Calculated properties

compound  space group  case  functional  remark  result  measured
TiCl2  Fmm2  -0.5% biaxial strain in the (010) plane  OFR2  -  theoretical direct gap Eg,dir 1.178 eV  -
trigonal ordered Sn0.5Si0.5O2  P312  -1.5% biaxial strain in the (0001) plane  mBJ  doubtful: the cell's symmetry or starting geometry may have kept it from a lower structure  theoretical direct gap Eg,dir 4.442 eV  -
Hf2SnGeO8  I-4m2  +2.25% shear strain between [110] and [001]  HSE  -  theoretical direct gap Eg,dir 5.079 eV  -
orthorhombic HRhS2  Pmn21  -1.6% biaxial strain in the (010) plane  rev-vdW-DF2  -  theoretical direct gap Eg,dir 0.485 eV  -
Na2Se5  C2/m  +0.75% shear strain between [001] and [010]  GGA-PBEsol  doubtful: the gap is so narrow that the bands may be crossed or inverted  theoretical direct gap Eg,dir 0.486 eV  -
InSb  -  -1.6% biaxial strain in the (110) plane  HSE  -  theoretical direct gap Eg,dir 0.405 eV; E(ε) − E(0) 5.790 meV/atom; direction-averaged in-plane stress σip (positive for tension) -1.546 GPa  unstrained InSb (ZnS type, F-43m): band gap = 0.17 eV (298 K)
rhombohedral GaInO3  R3m  -  HSE  -  theoretical direct gap Eg,dir 2.223 eV  GaInO3 (β-Ga2O3 type, C2/m): band gap = 3.3 eV (approximate)
stibnite Sb2S3  Pnma  +1.5% uniaxial strain along [001], other dimensions held  r²SCAN+D3(BJ)  -  theoretical direct gap Eg,dir 1.604 eV  unstrained Sb2S3 (Pnma): smallest direct gap = 1.72 eV (single crystal, direct, optical absorption)
orthorhombic AgC2N3  Pnma  -  GGA-PBEsol  -  theoretical direct gap Eg,dir 3.481 eV  -
Ca2MoSeO8  I-4  -  DD-RSH-CAM  -  theoretical direct gap Eg,dir 7.269 eV  -
Pb2ZrO4  I4/mmm  -  HSE  -  theoretical direct gap Eg,dir 2.842 eV  -
trigonal Ga5Al3TeSe7  P3m1  -0.75% biaxial strain in the (0001) plane  LC-ωPBE  -  theoretical direct gap Eg,dir 5.910 eV  -
Ag2Al2S3Te  C2  -  GW (G₀W₀@HSE06)  -  theoretical direct gap Eg,dir 3.042 eV  -
monoclinic YTaO4  P21  -  HSE06@PBE  -  theoretical direct gap Eg,dir 5.247 eV  YTaO4 (C2/c): band gap = 5.0 eV (transmittance)
monoclinic K3BSb2  C2/c  on the lattice of K3BAs2  r²SCAN  -  theoretical direct gap Eg,dir 1.562 eV  -
rhombohedral ordered ZnS0.5Se0.5  R3m  -  PBE0@PBE  -  theoretical direct gap Eg,dir 3.314 eV  -
rhombohedral Y2NiZnO6  R-3  on the lattice of Y2PdZnO6  mTASK  -  theoretical direct gap Eg,dir 1.902 eV  -
CI3F  Pnma  -  rVV10  -  theoretical direct gap Eg,dir 1.524 eV  -
monoclinic ZrTi2SnSe8  P2  -  MGGAC  -  theoretical direct gap Eg,dir 0.331 eV  -
triclinic C8H6Cl4  P-1  -  PBE0  -  theoretical direct gap Eg,dir 5.084 eV  -
As4GeS8  F-43m  at 4.5 GPa  HSE  -  theoretical direct gap Eg,dir 2.083 eV; median optical transition energy E_med 4.415 eV  -
orthorhombic OF2  Pnma  at 6 GPa  HSEsol  -  theoretical direct gap Eg,dir 4.946 eV  -
tetragonal K4Cd4As2BiSb  I4mm  -3.6% biaxial strain in the (110) plane, other dimensions held  HSE  -  theoretical direct gap Eg,dir 0.597 eV; E(ε) − E(0) 17.60 meV/atom; direction-averaged in-plane stress σip (positive for tension) -2.850 GPa  -
trigonal TiSnPtS6  P3m1  on the lattice of ZrSnPtS6  MS0  -  theoretical direct gap Eg,dir 0.737 eV  -